Simulation summary

DFT-PBE gives the neutral V_{Li} defect in ordered LiCl0.5Br0.5 in R-3m (28-atom supercell) (remark: doubtful: the moment doesn't fit the electron count, so bands are partly filled on this k-mesh) a net spin moment of the cell of 0.650 μB and a largest spin moment on one atom of 0.082 μB.

DFT-PBE gives the neutral P_{i} defect in Al3Ga2P3As2 in Imm2 (30-atom supercell) (remark: doubtful: the moment doesn't fit the electron count, so bands are partly filled on this k-mesh) a net spin moment of the cell of 0.666 μB and a largest spin moment on one atom of 0.103 μB.

CHGNet 0.3.0 (machine-learned potential) predicts that face-centered cubic Hf has a volume of 22.4 Å³ per atom. As measured, Hf (P63/mmc) has a volume of 22.38 Å³/atom (diffraction).

MS2 predicts that AlGa2As3 (010) in Imm2 (thickness t = 6.0 Å) has an electron affinity of 5.01 eV.